Computed values

compound & space group & system & functional & remark & result & measured \\
\hline
hexagonal perovskite Ba₅Ta₄O₁₅ & - & -0.8% uniaxial strain along [1-100] & r2SCAN50 & - & calculated minimum vertical band gap 7.966 eV; energy relative to the unstrained structure 0.656 meV per atom; stress along the uniaxial loading direction (positive for tension) -1.883 GPa & - \\
W₄Nb₃Mo & No. 8 & +0.75% biaxial strain in the (001) plane & r2SCAN meta-GGA & - & unit-cell parameter a 5.593 Å; unit-cell edge length b 9.128 Å; c 5.536 Å; D_calc 13.85 g/cm³; average nearest-neighbor distance 2.748 Å; shortest W nearest-neighbour distance 2.743 Å & - \\
ordered In₀.₅Al₁.₅NAs & No. 156 & at 20 GPa & PET-MAD-S 1.6 (machine-learned potential) & - & mean atomic volume 15 A^3/atom & - \\
VMoP2 & Pmc21 & - & DFT (PBEsol) & - & frequency of the lowest Γ-point optical mode (negative values denote imaginary frequencies) 177.7 1/cm; electron-phonon mass enhancement parameter λ 0.490; electron mean free path λ (300 K) 3.275 nm & - \\
PtTeSe & No. 156 & - & WC & doubtful: it relaxed to a cell whose proportions differ from the given one's by over 8% & average DOS within approximately ±0.4 eV of the Fermi level 0.354 states/eV per atom & - \\
CrB-type YGe & No. 63 & +1.6% biaxial strain in the (001) plane & HSE06 hybrid DFT & without LO-TO splitting & highest phonon wavenumber at q = 0 (without LO–TO splitting) 205 1/cm & - \\
B1 ScSe & - & -1% biaxial strain in the (001) plane & MACE-MPA-0 (machine-learned potential) & - & energy relative to the unstrained structure 2.616 meV per atom; mean biaxial stress (tension positive) -2.141 GPa & - \\
inverse perovskite Sc₃InN & - & -3% uniaxial strain along [111] & r2SCAN+D3(BJ) & - & mean atomic volume 17 A^3/atom & unstrained Sc3InN (Pm-3m): volume = 17.60 Å³/atom (diffraction) \\